According to r²SCAN+rVV10, NbKN₂ (R3̄m) has a D_calc of 4.89 g cm⁻³, an energy relative to the most stable decomposition products of 79 meV/atom and a crystal binding energy relative to isolated atoms of 5.27 eV atom⁻¹.

In the lab, SnNiCoMn (F-43m) shows a saturation moment per atom of 1.2 μB (5 K, magnetisation isotherm to 50 kOe). At the r2SCAN level, quaternary Heusler SnNiCoMn shows a magnetic moment of 1.5 μB/atom.

According to HSE06, Ca₃SbN (P6₃/mmc) has a calculated band-gap energy of 1.6 eV.

When BiAgP2S6 (P-1) is measured, the band gap is 1.7 eV (powder, 295 K, diffuse reflectance). According to HSE06, BiAgP₂S₆ (R3) has a calculated band-gap energy of 3.0 eV.

According to a learned potential, on a structure that the potential relaxed and DFT didn't, PdKGe (P4/nmm) has an equilibrium volume V_0 from ML force field relaxation only (no DFT relaxation) of 24.68 A^3/atom, a MLIP formation energy (MLIP-relaxed structure, no DFT relaxation) of -0.330 eV atom⁻¹ and a ΔE_MLIP vs. competing phases (MLIP-relaxed, not DFT-relaxed) of 56 meV/atom.

According to r2SCAN, Zn₂BaSi₂ (I4/mmm) has an a* − b* of 3.

According to r2SCAN, Al₂YbS₄ (Cccm) has a D_calc of 3.90 g cm⁻³, an energy relative to the most stable decomposition products of 1 meV/atom and a crystal binding energy relative to isolated atoms of 4.59 eV atom⁻¹.

According to rev-vdW-DF2, Ca₃AsCl₃ (Pm3̄m) has an average volume per atom of 27 A^3/atom.

According to HSE06+D3, rock-salt MnSe has a site magnetic moment (max.) of 4.43 Bohr magnetons, a saturation magnetisation μ_0M_s of 0.00 T and an energy of the lowest non-ferromagnetic order relative to the ferromagnetic state of -76 meV per magnetic atom.

According to DD-r²SCANH with spin-orbit coupling, PaNaKr₂Cl₆ (P3̄m1) has a calculated band-gap energy of 6.5 eV.

At the HSE06 level, Rb₂SnO₆H₆ (R3̄) shows a calculated smallest direct gap of 5.70 eV.

At the r²SCAN+rVV10 level, delta-Al₃Pd₂ shows a ΔH_f of -0.8 eV atom⁻¹.

At the r2SCAN level, Sn₂Ni₄La (I4/mcm) shows a ΔH_f of -0.4 eV atom⁻¹.

According to a calculation of effective masses (r²SCAN on HSE06's structure, without spin-orbit coupling), SbAsO₄ (P2₁/m) has a r2SCAN-calculated average m_h* of 1.03 mₑ, a conduction-band density of states effective mass of 2.73 mₑ, an electron effective mass in the lightest direction of 0.50 mₑ, a maximum directional electron effective mass of 3.64 mₑ, a CB to CB+1 separation ΔE at the CBM k-point of 0.00 eV and a m*_DOS,h of 2.56 mₑ.

At the PBE with independent particles and HSE06's gap level, GaSF (P6̄m2) (gap: HSE06, wavelength: 589, thickness: 500) shows an ion-clamped dielectric constant within the independent-particle approximation (IPA) of 4.39.

According to r²SCAN+rVV10, NaSnBr3 (R3c) (remark: without LO-TO splitting) has a top zone-centre optical mode of 177 cm^-1.